{"compound": "Ni₃V₂S₆", "space_group": "R3̄, No. 148", "method": "DFT (r2SCAN)", "magnetic moment per atom [μB/atom]": 0.18}
{"compound": "PbSb2O6-type strontium metaantimonate", "method": "hybrid DFT (HSE06)", "enthalpy of formation [eV atom⁻¹]": -1.93}
{"compound": "CoFeCrO₄", "space_group": "Imma, No. 74", "method": "DFT (r2SCAN)", "calculated energy band gap [eV]": 0.68}
{"compound": "Li₃CN₅", "space_group": "P3m1, No. 156", "method": "the learned potential PET-MAD, at its own relaxed structure and not DFT's", "volume V after geometry optimisation with a machine-learned force field [Å³ per atom]": 11.36, "ML-potential energy of formation for structures optimised with the same potential [eV atom⁻¹]": -0.432, "ΔE_MLIP vs. competing phases (all phases MLIP-relaxed) [meV/atom]": 103}
{"compound": "Tl₂TeBr₆", "space_group": "Fm3̄m, No. 225", "method": "r2SCAN+rVV10", "cell volume per atom [Å³ per atom]": 32.5, "lab value": "Tl2TeBr6 (P4/mnc): volume 33.10 Å³/atom (diffraction)"}
{"compound": "orthorhombic magnesium germanium nitride", "space_group": "Pna2₁, No. 33", "method": "hybrid DFT (HSE06)", "calculated energy band gap [eV]": 4.14, "lab value": "MgGeN2 (Pna21): band gap 4.28 eV (film, optical transmittance)"}
{"compound": "Ta₂SeI₆", "space_group": "P1̄, No. 2", "system": "gap: HSE06, wavelength: 589, thickness: 500", "method": "r2SCAN+rVV10 with independent particles and HSE06's gap, where absorption reaches 1 per μm", "remark": "by direct transitions alone, 0.16 eV above the indirect gap", "absorption onset (α = 1 μm⁻¹) [eV]": 1.31}
{"compound": "Cs₅S₂Cl", "space_group": "P2₁2₁2₁, No. 19", "method": "r2SCAN+rVV10", "enthalpy of formation [eV atom⁻¹]": -1.52}
{"compound": "palladium dichloride", "space_group": "P2/m, No. 10", "method": "HSE06+D3", "enthalpy of formation [eV atom⁻¹]": -0.62, "lab value": "PdCl2 (phase not stated): formation enthalpy -41 kcal/mol, or -0.593 eV/atom (298 K)"}
{"compound": "Zr₂BeSiS", "space_group": "P6̄m2, No. 187", "method": "DFT (r2SCAN)", "shear modulus [GPa]": 101, "Young's modulus [GPa]": 243}
{"compound": "NaPt", "space_group": "P6₃/mmc, No. 194", "method": "hybrid DFT (HSE06)", "calculated energy band gap [eV]": 0.00}
{"compound": "Mn₅Br₁₂", "space_group": "P1, No. 1", "method": "r2SCAN+U+rVV10", "remark": "the magnetic order is undecided", "max. atomic moment [μB]": 4.51, "volume magnetization μ0M [T]": 0.57, "Fermi-level spin polarization magnitude [%]": 100, "energy by which FM order is favored over the best competing order [meV per magnetic atom]": 1.8}
{"compound": "ThFe₄Si₄", "space_group": "I4/mmm, No. 139", "method": "DFT (r2SCAN)", "max. atomic moment [μB]": 0.70, "volume magnetization μ0M [T]": 0.00, "Fermi-level spin polarization magnitude [%]": 0.0, "energy by which FM order is favored over the best competing order [meV per magnetic atom]": -145}
{"compound": "K₄Li₂Hg₂S₅", "space_group": "Imm2, No. 44", "method": "a learned potential, harmonic, on a structure that the potential relaxed and DFT didn't", "wavenumber of the lowest-lying q = 0 optical phonon computed with an ML potential (negative for an unstable mode) [1/cm]": -15, "ML-potential frequency of the top Gamma-point phonon excluding the LO shift [1/cm]": 429, "lowest phonon frequency at cell-doubling wavevectors from a machine-learning potential (negative if imaginary) [1/cm]": -21, "largest imaginary phonon frequency from a machine-learning potential (given as negative, 0 if none) [1/cm]": -21, "highest phonon frequency from a machine-learned interatomic potential [1/cm]": 439}
{"compound": "magnesium fluorozirconate", "space_group": "Cmcm, No. 63", "method": "DFT (r2SCAN)", "effective mass of electrons [m_e]": 19.00}
{"compound": "Au₂In₃Sb", "space_group": "Cmmm, No. 65", "method": "DFT (r2SCAN)", "cell volume per atom [Å³ per atom]": 24.4}
{"compound": "Rb2Zn(CO3)2", "space_group": "R-3m", "method": "DFT (r2SCAN)", "enthalpy of formation [eV atom⁻¹]": -1.71}
{"compound": "HfMnFeIn", "space_group": "F-43m", "method": "DFT (r2SCAN)", "calculated energy band gap [eV]": 0.00}
{"compound": "Zr₂AsF₂", "space_group": "P3̄m1, No. 164", "method": "r2SCAN+rVV10", "enthalpy of formation [eV atom⁻¹]": -2.33}
{"compound": "ScB₂CO₆", "space_group": "P1̄, No. 2", "method": "DFT (r2SCAN)", "high-frequency dielectric constant ε∞ (r2SCAN)": 3.02}
{"compound": "NaLiNb₂O₆", "space_group": "P2/m, No. 10", "method": "DFT (PBE)", "magnetic moment per atom [μB/atom]": 0.00}
{"compound": "RbCuO2", "space_group": "Cmcm", "method": "DFT (r2SCAN)", "cell volume per atom [Å³ per atom]": 19.4, "lab value": "volume 19.50 Å³/atom (diffraction)"}
{"compound": "caesium tetrafluorobromate", "space_group": "P4/mmm, No. 123", "method": "hybrid DFT (HSE06)", "calculated minimum vertical gap between the valence and conduction bands [eV]": 5.37, "ρ [g cm⁻³]": 3.22, "E_hull (compound itself excluded from the hull) [meV/atom]": 18}
{"compound": "TlYI₄", "space_group": "P2₁/c, No. 14", "method": "DFT (r2SCAN)", "ρ [g cm⁻³]": 4.86, "E_hull (compound itself excluded from the hull) [meV/atom]": 14, "crystal binding energy relative to isolated atoms [eV atom⁻¹]": 3.21}